{"formula": "triclinic Ag2Mo2O7", "measured": "smallest direct gap = 2.71 eV (diffuse reflectance), band gap = 2.63 eV (diffuse reflectance)", "xc": "GW (G0W0@r2SCAN)", "computed least direct gap [eV]": 3.48, "computed band gap with spin-orbit coupling [eV]": 3.39, "computed least direct gap with spin-orbit coupling [eV]": 3.44}
{"formula": "Rh2S3", "sg": "Pbcn", "case": "on the r2SCAN structure", "measured": "band gap = 0.8 eV (300 K, thermal activation)", "xc": "G0W0@r2SCAN, plus r2SCAN's shift by spin-orbit coupling", "computed least direct gap [eV]": 0.76}
{"formula": "m-LaVO4", "case": "single point on the r2SCAN geometry", "xc": "evGW0", "computed least direct gap [eV]": 6.11}
{"formula": "Rb2KNp2O7", "sg": "#4", "xc": "DFT (r2SCAN)", "computed least direct gap [eV]": 1.13}
{"formula": "Ru2Ge3", "sg": "#116", "measured": "band gap = 0.34 eV (high-temperature, thermal gap), band gap = 0.34 eV (tetragonal (high-temperature), high-temperature phase, from resistivity, resistivity vs temperature)", "xc": "GW (G0W0@r2SCAN)", "computed least direct gap [eV]": 0.61, "computed band gap with spin-orbit coupling [eV]": 0.62, "computed least direct gap with spin-orbit coupling [eV]": 0.62}
{"formula": "Ca5SbP2", "sg": "#140", "xc": "hybrid DFT (HSE06)", "computed least direct gap [eV]": 0.99, "computed band gap with spin-orbit coupling [eV]": 0.79}
{"formula": "RbCoF3", "sg": "#63", "xc": "hybrid DFT (HSE06)", "computed least direct gap [eV]": 4.99}
{"formula": "BaLa2Ti3O10", "sg": "#63", "measured": "BaLa2Ti3O10 (C222): band gap = 3.33 eV (powder, diffuse reflectance)", "xc": "GW (G0W0@r2SCAN)", "computed least direct gap [eV]": 3.81, "computed band gap with spin-orbit coupling [eV]": 3.75, "computed least direct gap with spin-orbit coupling [eV]": 3.77}
{"formula": "chalcopyrite ZnSnN2", "xc": "GW (G0W0@r2SCAN)", "computed least direct gap [eV]": 1.12, "computed band gap with spin-orbit coupling [eV]": 1.11, "computed least direct gap with spin-orbit coupling [eV]": 1.11}
{"formula": "Rb3CePu2S6", "sg": "C2/m", "xc": "hybrid DFT (HSE06)", "computed least direct gap [eV]": 2.61}
{"formula": "Ag3PO4", "sg": "#218", "case": "single point on the r2SCAN geometry", "xc": "G0W0@r2SCAN, plus r2SCAN's shift by spin-orbit coupling", "computed least direct gap [eV]": 2.52}
{"formula": "BaCuTeF", "sg": "P4/nmm", "case": "on the r2SCAN structure", "measured": "band gap = 2.3 eV (P4/nmm, 298 K, bulk)", "xc": "G0W0@r2SCAN, plus r2SCAN's shift by spin-orbit coupling", "computed least direct gap [eV]": 2.06}